Simulation summary

When an atomically thin sheet of SnSeTe is calculated with DFT (LDA), the mean NN distance is 2.839 Å, the vertical distance between the top and bottom atoms is 4.030 Å, the unit-cell parameter a is 3.631 Å and the average distance from the Sn site to its 6 nearest neighbors is 2.918 Å.

When AlGaPSb [R3m] (-1% biaxial strain in the (0001) plane) is calculated with B3LYP, the calculated E_gap is 1.41 eV.

When NbSSe [P3̄m1] is calculated with GFN1-xTB (tight binding), the N(E) within ~0.2 eV of E_F is 1.521 states/eV per atom.

We ran EAM (force field) on Cu₂NiCo₃ [Cm] (+1% uniaxial strain along [010]) and found that its volume per atom is 11.4 Å3/atom.

We ran PET-OMAD-S (machine-learned potential) on TiOF₂ [P4/mmm] (at 1.5 GPa) and found that its volume per atom is 13.8 Å3/atom.

When PtRu [P4/mmm] (on the lattice of FeRu) is calculated with MACE-MPA-0 (machine-learned potential) (remark: without LO-TO splitting), the maximum zone-center phonon frequency (no LO-TO splitting) is 288 cm^-1.

We ran GLLB-SC on Cu₂CaO₄ [I4₁/a] (-4.5% biaxial strain in the (001) plane) and found that its calculated minimum vertical band gap is 1.583 eV.

When TiSi₃O₈ [P3m1] is calculated with MACE-MPA-0 (machine-learned potential), the formation energy is -2.98 eV atom⁻¹.

When B2 RuTi is calculated with DFT (PBE), the ρ is 8.452 g/cc, the mean NN distance is 2.669 Å, the unit-cell parameter a is 3.082 Å and the average distance from the Ti site to its 8 nearest neighbors is 2.669 Å. In the lab, RuTi (Pm-3m) shows a = 3.06 Å (CsCl type).

When Cr₃CBi [Cmcm] is calculated with DFT (PBE), the volume per atom is 14.4 Å3/atom.

We ran DFT (PBE) on NbYO₄ [P2₁/c] (-1.2% uniaxial strain along [001]) and found that its volume per atom is 13.3 Å3/atom. As measured, unstrained NbYO4 (C2/c) has a volume of 12.36 Å³/atom (diffraction).

We ran PET-OMat-S (machine-learned potential) on Ta₅ZrHf₄Si₆ [P3] and found that its formation energy is -0.61 eV atom⁻¹.

We ran PET-OMat-S (machine-learned potential) on Si₆Ge₅Sn [P3m1] (remark: without LO-TO splitting) and found that its maximum zone-center phonon frequency (no LO-TO splitting) is 460 cm^-1.

When BiAg₂SrP [I4mm] is calculated with DFT (r2SCAN), the N(E) within ~0.2 eV of E_F is 0.463 states/eV per atom.

When MoVTaO₈ [P1] is calculated with DFT (r2SCAN), the unit-cell parameter a is 3.735 Å, the length of lattice vector b is 3.957 Å, the c lattice constant is 10.11 Å, the ρ is 5.157 g/cc and the mean NN distance is 1.779 Å.

We ran DFT (PBEsol) on PtMn₃Te₄ [C2/m] (spins alternating (010) planes) and found that its net magnetization is 0.00 μB/atom.

When Cd2Zn6S7Se [Cm] (+1.5% biaxial strain in the (010) plane) is calculated with DFT (PBEsol), the longest S–X distance (X = first-shell neighbor) is 2.543 Å and the strain along the (010) plane normal is -1.311 %.

When Si₃C₂ [Imm2] is calculated with rev-vdW-DF2, the unit-cell parameter a is 2.856 Å, the length of lattice vector b is 2.885 Å, the c lattice constant is 29.86 Å, the ρ is 2.923 g/cc and the mean NN distance is 1.970 Å.

We ran DFT (PBEsol) on Ag12Sn3Sb [Pmm2] (-1.5% uniaxial strain along [100]) and found that its volume per atom is 18.2 Å3/atom.

We ran MACE-MPA-0 (machine-learned potential) on NbRuBa₂O₆ [P4/mmm] (remark: without LO-TO splitting) and found that its maximum zone-center phonon frequency (no LO-TO splitting) is 568 cm^-1.

We ran DFT (PBEsol) on Ca₂NF [P3̄m1] and found that its volume per atom is 15.3 Å3/atom.

When trigonal Te [P3₁21] is calculated with rSCAN (remark: doubtful: it includes the strain energy of another functional's geometry), the structural energy difference relative to the P3221 form is 0.01 meV atom⁻¹.

When HfTi3O8 [Cmmm] (+3% biaxial strain in the (100) plane) is calculated with GLLB-SC (remark: doubtful), the electron effective mass is 1.47 m₀.

When SnMg₂GeO₆ [Cm] (-0.5% biaxial strain in the (100) plane) is calculated with PET-OMat-S (machine-learned potential), the volume per atom is 12.2 Å3/atom.

We ran MACE-MPA-0 (machine-learned potential) on ScCu2GaO4 [P-3m1] (+3% biaxial strain in the (0001) plane, other dimensions held) and found that its lowest zone-center optical phonon frequency (negative if imaginary) is 52.69 cm^-1.

We ran PBE+D3(BJ) on W2S3Se [Pmm2] (-1% uniaxial strain along [001]) and found that its volume per atom is 17.9 Å3/atom.

When Mg2Cu4S3Te3 [P3m1] is calculated with PET-OMat-S (machine-learned potential), the bulk modulus is 55 GPa.

We ran DFT (PBE) on GeSi2O6 [C222] (-1.6% biaxial strain in the (001) plane) (remark: doubtful: it includes the strain energy of another functional's geometry) and found that its energy relative to the unstrained structure is 7.218 meV atom⁻¹.

When Sn₂Cu₅Ag [Pmm2] (+0.8% biaxial strain in the (001) plane) is calculated with DFT (r2SCAN), the volume per atom is 15.0 Å3/atom.

We ran DFT (r2SCAN) on NbTa₃C₄ [C2/m] (+0.8% uniaxial strain along [010]) and found that its unit-cell parameter a is 10.46 Å, its length of lattice vector b is 3.186 Å, its c lattice constant is 5.471 Å, its ρ is 12.65 g/cc, its mean NN distance is 2.230 Å and its shortest Ta–neighbor distance in the first coordination shell is 2.223 Å.

We ran PBE0 on Ge3Si3N8 [Pm] (at 6 GPa) and found that its calculated E_gap is 5.86 eV.

When SnVTl₄F₁₂ [P3̄m1] is calculated with MACE-MPA-0 (machine-learned potential), the C44 is 8.20 GPa, the ν (Hill average) is 0.354, the polycrystalline P-wave velocity is 2.376 km/s, the polycrystalline transverse sound velocity is 1.128 km/s and the Debye temperature Θ_D from the average sound velocity is 144.3 K.